[r²SCANh] Ag31SbO16N16S8 in #1: theoretical band gap with spin-orbit coupling = 1.27 eV, density = 6.42 g/cm³, energy above competing phases = 428 meV/atom
[LDA] LaWN3 in #15: energy of formation = -1.2 eV/atom
[r²SCAN+U] Ni8CrGe7Te8O48 in #149 (remark: the magnetic order is undecided): net moment = 0.1 μB/atom
[r2SCAN] NbRh4Ga3 in P21/m: volume = 14 Å³/atom
[r2SCAN] CaYNiGa3 in Pmmn: net moment = 0.0 μB/atom
[r2SCAN] InAl2F9 in #150: volume = 12 Å³/atom
[r2SCAN] nickeline (NiAs) in P63/mmc, (10-10) surface, no spin: work function = 4.9 eV
[r2SCAN] Gd4Fe3O12 in #2: volume = 12 Å³/atom
[r²SCAN+rVV10] 1T-NiTe2 in P-3m1: volume = 23 Å³/atom; vs experiment: volume 22.94 Å³/atom (diffraction)
[r2SCAN] LiBe2GaSe4 in #82, neutral Ga vacancy: change of the net moment by a vacancy = 1 μB
[r²SCAN+U] NiHf(BO3)2 in #13: net moment = 0.0 μB/atom
[r2SCAN] Ti4Nb2CdB10S2 in #187: net moment = 0.0 μB/atom
[r2SCAN] hexagonal ReB2 in P63/mmc, (21-30) surface: surface energy = 3.8 J/m2
[r²SCAN+U] VP2O7 in #2: bulk modulus = 31 GPa
[r2SCAN] Y8As9S7 in #6: largest atomic moment = 0.33 μB, magnetisation = 0.00 T, size of the spin polarisation at Fermi level = 0.00 %, lead of parallel spins over the best other order = -7 meV per magnetic atom
[HSE06] Al2CS in #164: theoretical least direct gap = 4.03 eV